Calculated properties

Experiment gives unstrained CuAl2 (I4/mcm) a volume of 14.96 Å³/atom (diffraction). We ran GGA-PBE on trigonal CuAl$_2$ (space group P$\bar{3}$m1) (+4.5% equibiaxial strain in (11$\bar{2}$0)) and found that its volume per atom is 16 Å³ per atom.
When hexagonal ordered AlSe$_{0.5}$S$_{0.5}$ (space group P$\bar{6}$m2) (+3% equibiaxial strain in (0001)) is calculated with HSE06@PBE, the calculated energy band gap is 1.8 eV.
When hexagonal ordered NiP$_{0.5}$As$_{0.5}$ (space group P$\bar{6}$m2) ((0001) plane strained biaxially by +3%, remaining dimensions unchanged) is calculated with DFT-LDA, the electronic DOS in a window of about ±0.2 eV centered on the Fermi energy is 0.595 states/eV per atom, the energy difference ΔE with respect to the unstrained lattice is 27.77 meV/atom and the ⟨σ$_∥$⟩ (tension positive) is 10.49 GPa.
When rhombohedral ordered CdSe$_{0.5}$Te$_{0.5}$ (space group R3m) (+2% equibiaxial strain in (0001)) is calculated with GGA-PBE, the energy difference ΔE with respect to the unstrained lattice is 5.600 meV/atom and the ⟨σ$_∥$⟩ (tension positive) is 1.333 GPa.
When monoclinic NiMo$_2$TiGe$_8$ (space group Pm) (-3% equibiaxial strain in (010)) is calculated with GGA-PBE, the maximum first-shell Ti–neighbour separation r$_{max}$ is 2.706 Å and the strain perpendicular to the (010) plane is 2.329 %.
When rocksalt sodium bromide (space group Fm$\bar{3}$m) (uniaxially strained by +3% along [001]) is calculated with SevenNet-0 (machine-learned potential), the energy difference ΔE with respect to the unstrained lattice is 2.114 meV/atom and the uniaxial tensile stress (negative in compression) is 0.777 GPa.
When Zn2SeTe (space group Pm) is calculated with r²SCAN, the hole eff. mass (directional harmonic avg.) is 0.254 m_0.
We ran PET-OMat-S (machine-learned potential) on monoclinic IrHf$_3$Si$_4$ (space group Pm) and found that its bulk modulus is 158 GPa.